DFT results

ordered W0.5Mo0.5 (Cmmm), (010) plane strained biaxially by +4.5% | LDA | a 3.269 angstrom | unit-cell parameter b 4.252 angstrom | c 4.631 angstrom | mass per unit volume 14.43 g/cc | nearest-neighbor distance averaged over all atoms 2.682 angstrom | shortest Mo–neighbor distance in the first coordination shell 2.682 angstrom
β-tin nitride | PBE (remark: doubtful: it includes the strain energy of another functional's geometry) | structural energy difference relative to the P31c form -1.71 meV/atom
defect chalcopyrite zinc aluminum selenide, -3% uniaxial deformation along [001] | PBE (remark: without LO-TO splitting) | maximum zone-center phonon frequency (no LO-TO splitting) 361 cm-1
ordered GaSe0.5S0.5 (P-6m2) | LDA | computed direct band gap 0.787 eV
Ni2SbBr (P-6m2), 10 GPa | LDA | computed VBM–CBM gap 0.00 eV
ordered Ga0.5Al0.5As (P3m1) | GW (G0W0@PBE) | computed direct band gap 1.307 eV
α-quartz silica (P3221), (0001) plane strained biaxially by -1% | PBEsol | computed direct band gap 6.023 eV [experiment: unstrained SiO2 (P42/mnm): optical gap 8.75 eV (single crystal, 290 K, optical absorption threshold)]
La2NiAlO6 (P4/mmm) | PBEsol | a 3.790 angstrom | c 7.504 angstrom | mass per unit volume 7.081 g/cc | nearest-neighbor distance averaged over all atoms 2.035 angstrom
WSeS (tungsten sulfoselenide) (P-6m2), (0001) plane strained biaxially by +1.2% | PBE+D3(BJ) | a 3.254 angstrom | c 24.84 angstrom | mass per unit volume 8.597 g/cc | nearest-neighbor distance averaged over all atoms 2.470 angstrom | shortest Se–neighbor distance in the first coordination shell 2.531 angstrom | longest center-to-vertex distance in the Se coordination polyhedron 2.538 angstrom
Hf2ZrSnS8 (I-42m) | HSE06@PBE | computed VBM–CBM gap 1.98 eV
HfZrTi2O8 (Pmmm), (001) plane strained biaxially by -1% | HSEsol | computed VBM–CBM gap 3.34 eV
Co4Al13Si4 (F-43m) | PBE | a 10.77 angstrom